Calculated properties

We ran HSE03 on neutral V_{Se} (site 1 of 6) in Cd7Se6Te in R3m, No. 160 (42 atoms/cell) and found that its computed width of the largest electronic gap close to E_F is 0.629 eV and its computed occupied-unoccupied gap is 0.629 eV. We ran LDA on Hf2ZrS4Se2 in P1 and found that its computed width of the largest electronic gap close to E_F is 0.660 eV and its computed occupied-unoccupied gap is 0.660 eV. When C_{N} (site 7 of 7) in Ga4Al3N7 in R3m, No. 160 (4.76% C-doped) is calculated with PBEsol (remark: doubtful), the computed width of the largest electronic gap close to E_F is 2.026 eV. We ran HSE06 on Sc substituting for La (next to 3 H) in La2Se2HF in P-6m2 (1 in 8) and found that its computed width of the largest electronic gap close to E_F is 2.348 eV and its computed occupied-unoccupied gap is 2.348 eV. When InGa3Al4Se8 in P3m1, No. 156 is calculated with HSE06+D3(BJ), the computed width of the largest electronic gap close to E_F is 1.481 eV and the computed occupied-unoccupied gap is 1.481 eV. When CaBi2SnO6 in R3, No. 146 is calculated with r2SCAN, the computed width of the largest electronic gap close to E_F is 3.499 eV and the computed occupied-unoccupied gap is 3.499 eV. We ran HSE06 on ZnTa2O6 in P42/mnm and found that its computed width of the largest electronic gap close to E_F is 4.504 eV and its computed occupied-unoccupied gap is 4.504 eV. As measured, ZnTa2O6 (Pbcn) has a band gap of 4.36 eV. We ran PBEsol on Ru_{Ge} in chalcopyrite magnesium germanium arsenide (1-in-8 replacement) and found that its computed width of the largest electronic gap close to E_F is 0.315 eV and its computed occupied-unoccupied gap is 0.315 eV. We ran r2SCAN on F_{O} (6-fold site) in tetragonal double perovskite barium holmium tantalate (16.7% F-doped) (remark: doubtful) and found that its computed width of the largest electronic gap close to E_F is 1.967 eV. We ran r2SCAN0 on neutral O_{i} in Si7CGe6 in R3, No. 146 (28 atoms/cell) (remark: doubtful) and found that its computed width of the largest electronic gap close to E_F is 1.920 eV. We ran HSE06 on a neutral Bi vacancy in Sr2Bi2O5 in P21/c (36-atom cell) (remark: doubtful) and found that its computed width of the largest electronic gap close to E_F is 1.963 eV. We ran HSE06 on Zr substituting for Sr in cubic SrTiO3 in Pm-3m (25% Zr) (remark: doubtful: the cells may differ in a second way, such as a distortion that only some of them made, so their differences needn't come from the stated change) and found that its computed width of the largest electronic gap close to E_F is 2.859 eV, its computed occupied-unoccupied gap is 0.304 eV, its M_tot per cell is 2 μ_B and its highest spin moment of any atom is 0.605 μ_B. Experimentally, undoped SrTiO3 (Pm-3m) has a band gap of 3.2 eV (bulk). We ran HSE06 on neutral V_{Ni} in NiTeO4 in Imma, No. 74 (24 atoms/cell) (remark: not the ground state) and found that its computed width of the largest electronic gap close to E_F is 2.467 eV, its computed occupied-unoccupied gap is 2.467 eV, its M_tot per cell is 4 μ_B and its highest spin moment of any atom is 1.741 μ_B. When wolframite-type scandium niobate is calculated with r2SCAN, the computed width of the largest electronic gap close to E_F is 3.993 eV and the computed occupied-unoccupied gap is 3.993 eV. Measurements on it find a band gap of 4.8 eV (monoclinic wolframite-type, powder, UV-vis diffuse reflectance). When neutral V_{Cs} (site 1 of 3) in Cs3RbTe2 in P-4m2, No. 115 (24 atoms/cell) is calculated with r2SCAN, the computed width of the largest electronic gap close to E_F is 2.231 eV and the computed occupied-unoccupied gap is 0.000 eV. We ran HISS on neutral As_{i} in In2GaAs3 in P21, No. 4 (24 atoms/cell) and found that its computed width of the largest electronic gap close to E_F is 0.540 eV, its computed occupied-unoccupied gap is 0.540 eV, its M_tot per cell is 1 μ_B and its highest spin moment of any atom is 0.215 μ_B. We ran GW (G0W0@r2SCAN) on neutral Hg_{Zn} (site 2 of 2) in MgHg3Zn2S6 in Cm, No. 8 (36 atoms/cell) and found that its computed width of the largest electronic gap close to E_F is 1.381 eV and its computed occupied-unoccupied gap is 1.381 eV. When Si_{Ga} (site 1 of 2) in In3GaO6 in R-3, No. 148 (1-in-4 replacement) is calculated with HSE06, the computed width of the largest electronic gap close to E_F is 2.730 eV and the computed occupied-unoccupied gap is 0.000 eV. We ran vdW-DF-C09 on neutral V_{Al} (site 2 of 2) in In2Al3Sb5 in I-4m2, No. 119 (30 atoms/cell) and found that its computed width of the largest electronic gap close to E_F is 0.505 eV and its computed occupied-unoccupied gap is 0.000 eV. When Y_{Ba} in Ba2SrTeO6 in R-3, No. 148 (1-in-8 replacement) is calculated with TM, the computed width of the largest electronic gap close to E_F is 2.639 eV and the computed occupied-unoccupied gap is 0.000 eV. We ran HSE06 on neutral V_{Se} (site 1 of 2) in Cd2Hg3S3Se2 in Imm2, No. 44 (30 atoms/cell) and found that its computed width of the largest electronic gap close to E_F is 1.443 eV and its computed occupied-unoccupied gap is 1.443 eV. We ran TASK on In substituting for B (site 2 of 2) in Al2B3N5 in I-4m2 (6.67% In) and found that its computed width of the largest electronic gap close to E_F is 3.598 eV and its computed occupied-unoccupied gap is 3.598 eV. When BaSrNCl in R3m is calculated with PBEsol, the computed width of the largest electronic gap close to E_F is 1.462 eV and the computed occupied-unoccupied gap is 1.462 eV. We ran HSE06 on Sb_{Ti} in monoclinic barium orthotitanate (1-in-4 replacement) and found that its computed width of the largest electronic gap close to E_F is 2.020 eV, its computed occupied-unoccupied gap is 1.686 eV, its M_tot per cell is 1 μ_B and its highest spin moment of any atom is 0.260 μ_B. We ran LC-ωPBE on neutral V_{Al} (site 7 of 7) in Al7P6As in R3m, No. 160 (56 atoms/cell) (remark: doubtful: the moment doesn't fit the electron count, so bands are partly filled on this k-mesh) and found that its computed width of the largest electronic gap close to E_F is 0.726 eV, its computed occupied-unoccupied gap is 0.000 eV, its M_tot per cell is 1.5 μ_B and its highest spin moment of any atom is 0.366 μ_B. When Cd5Hg3Te8 in Fmm2, No. 42 is calculated with Hartree-Fock, the computed width of the largest electronic gap close to E_F is 6.418 eV and the computed occupied-unoccupied gap is 6.418 eV. When Au_{Be} in zincblende beryllium selenide (1-in-27 replacement) is calculated with OFR2, the computed width of the largest electronic gap close to E_F is 2.288 eV and the computed occupied-unoccupied gap is 0.000 eV. When undoped BeSe (adamantine, F-43m) is measured, the band gap is 4.3 eV (300 K). We ran PBEsol on Ba2HfOS3 in Immm, No. 71 and found that its computed width of the largest electronic gap close to E_F is 1.551 eV and its computed occupied-unoccupied gap is 1.551 eV. We ran GW (G0W0@r2SCAN) on Ag_{Ca} in reznitskyite (CaMgVO4F) (1-in-4 replacement) and found that its computed width of the largest electronic gap close to E_F is 3.105 eV and its computed occupied-unoccupied gap is 2.620 eV. When neutral V_{Al} in Ga5AlP4Sb2 in Pmm2, No. 25 (48 atoms/cell) is calculated with HSE06, the computed width of the largest electronic gap close to E_F is 1.089 eV and the computed occupied-unoccupied gap is 0.000 eV. We ran GW (G0W0@r2SCAN) on Ga_{In} in InAl3As2Sb2 in Cm, No. 8 (1-in-4 replacement) and found that its computed width of the largest electronic gap close to E_F is 1.319 eV and its computed occupied-unoccupied gap is 1.319 eV. We ran PBEsol on neutral V_{O} (site 2 of 4) in RbEuS2O8 in C2/c, No. 15 (48 atoms/cell) and found that its computed width of the largest electronic gap close to E_F is 3.225 eV and its computed occupied-unoccupied gap is 0.000 eV.